Computed values

* RuPt (P4/mmm, tetragonal): PET-OMat-S (machine-learned potential) volume 14.6 A^3/atom
* Pd3PtSe4S4 (P-1): MACE-MPA-0 (machine-learned potential) (remark: doubtful: it relaxed to a cell whose proportions differ from the given one's by over 8%) volume 23.5 A^3/atom
* ScIn$_{2}$N$_{3}$ (Cmc2$_{1}$, orthorhombic): PBE volume 15.5 A^3/atom
* TaWSi$_{4}$ (Cmmm, orthorhombic): PET-OMat-S (machine-learned potential) volume 14.2 A^3/atom
* YSc$_{3}$Cu$_{4}$ (Im-3m, cubic): PBE volume 18.3 A^3/atom
* MgZnSi$_{2}$N$_{4}$ (Pc, monoclinic): PBEsol volume 10.4 A^3/atom
* Nb (Im-3m): PBEsol volume 17.4 A^3/atom [measured: volume 18.07 Å³/atom (diffraction)]
* A15 Nb$_{3}$Al: PW91 volume 17.7 A^3/atom
* zinc-blende Sn$_{0.5}$Ge$_{0.5}$: PBEsol volume 28.5 A^3/atom
* HfTi$_{2}$N$_{3}$ (P-3m1, trigonal): PBEsol volume 10.0 A^3/atom
* In$_{2}$Ga$_{2}$PAs$_{3}$ (C2, monoclinic): PET-MAD-S 1.6+D3(BJ) (machine-learned potential) volume 24.4 A^3/atom
* YTaC$_{2}$ (R-3m, rhombohedral): LDA volume 12.6 A^3/atom
* tetragonal SrZrO3 (I4/mcm): PBE volume 14.2 A^3/atom [measured: SrZrO3 (Pnma): volume 13.79 Å³/atom (diffraction)]
* ReCoB (Pnma): PBEsol volume 9.7 A^3/atom [measured: volume 9.94 Å³/atom (diffraction)]
* ordered In$_{0.25}$Ga$_{0.75}$As (Amm2, orthorhombic): PBEsol volume 24.3 A^3/atom
* YAlGaN$_{3}$ (Cc, monoclinic): PET-OMat-S (machine-learned potential) volume 13.1 A^3/atom